First-principles data

DFT-r2SCAN run on TlNiSb₂O₈ (Immm) finished: maximum local magnetic moment = 0.93 μB, magnetisation μ_0M = 0.00 T, min(E_non-FM) − E_FM = -16.5 meV per magnetic atom
r²SCAN+rVV10 run on strontium metatantalate (C2/c) finished: theoretical direct band gap = 4.11 eV; vs experiment: SrTa2O6 (orthorhombic, Pnma): band gap 4.4 eV
DFT-HSE06 run on Rb₂CuTaS₄ (Fddd) finished: mean atomic volume = 29 Å³ per atom; vs experiment: volume 28.19 Å³/atom (diffraction)
DFT-r2SCAN run on Na₂IrP (P4/nmm) finished: shear modulus μ = 23 GPa, Young's modulus = 53 GPa
r²SCAN+rVV10 run on LiBaBr₃ (R-3c) finished: E_f = -2.2 eV atom⁻¹
a learned potential, on a structure that the potential relaxed and DFT didn't run on PtAl₃ (Cmcm) finished: mean atomic volume of the structure optimised with a machine-learned potential and not with DFT = 16.74 Å³ per atom, formation energy from a machine-learning potential on its own relaxed structure without DFT relaxation = -0.664 eV atom⁻¹, energy relative to competing phases from a machine-learning potential, on a geometry optimized with the potential but not with DFT = 49 meV atom⁻¹
PET-MAD corrected by r²SCAN, by heating in classical dynamics run on BaHfSiO₅ (C2/c), temperature: 1200 finished: lowest temperature at which the thermally averaged structure changes symmetry on heating in MD with a DFT-corrected force field = 112 K
DFT-HSE06 run on Lu₄B₂O₉ (P2₁/c) finished: theoretical direct band gap = 6.10 eV, ρ = 7.93 g/cm^3, ΔE vs. competing phases = 46 meV atom⁻¹
DFT-r2SCAN run on Gd₂LuPd₂ (R-3) finished: magnetization M = 0.0 Bohr magnetons per atom
DFT-r2SCAN run on platinum trifluoride (R-3) finished: ρ = 7.83 g/cm^3, ΔE vs. competing phases = 26 meV atom⁻¹, E_coh = 3.40 eV atom⁻¹
DFT-HSE06 run on HfP₂S₆ (Fdd2) finished: theoretical bandgap = 3.2 eV
r²SCAN+U run on B-phase vanadium dioxide finished: mean atomic volume = 11 Å³ per atom; vs experiment: volume 11.42 Å³/atom (diffraction)
r²SCAN+U run on MnCrWO6 (P42nm) finished: maximum local magnetic moment = 3.38 μB, magnetisation μ_0M = 0.00 T, min(E_non-FM) − E_FM = -12 meV per magnetic atom
DFT-r2SCAN run on Y2O2BrCl (P4mm) finished: mean atomic volume = 20 Å³ per atom
DFT-PBE run on Cu₅Al₂B₃S₁₀ (C222) finished: ρ = 3.76 g/cm^3, ΔE vs. competing phases = 15 meV atom⁻¹, E_coh = 4.21 eV atom⁻¹
r²SCAN+rVV10 run on KHg(CN)₂I (Cmcm) finished: magnetization M = 0.0 Bohr magnetons per atom